| Compound | Space group | Case | experimental value | Method | Remark | V/N [Å³ per atom] |
|---|---|---|---|---|---|---|
| Sc2B3As5 | Fmm2 | at 0.5 GPa | - | rev-vdW-DF2 | - | 16 |
| BaSrTi2O6 | P4mm | (001) plane strained biaxially by +1.5% | - | CHGNet 0.3.0 (machine-learned potential) | - | 13 |
| ZnPbO2 | P4mm | - | - | vdW-DF-cx | doubtful: it relaxed to a cell whose proportions differ from the given one's by over 8% | 15 |
| Cd2SSe | P3m1 | - | - | PET-OMat-S (machine-learned potential) | - | 28 |
| thortveitite-type Sc2Si2O7 | - | (001) plane strained biaxially by +1% | unstrained Sc2Si2O7 (C2/m): volume 11.47 Å³/atom (diffraction) | PET-OMAD-S (machine-learned potential) | - | 12 |
| BaCaZr2O6 | I-42m | - | - | rigid-ion Morse (force field) | - | 14 |
| RbAsF6 | R-3 | at 6 GPa | - | PBE | - | 14 |
| fluorite-type CoSi2 | Fm-3m | (001) plane strained biaxially by +0.75% | unstrained CoSi2 (Fm-3m): volume 12.87 Å³/atom (diffraction) | GFN1-xTB (tight binding) | - | 14 |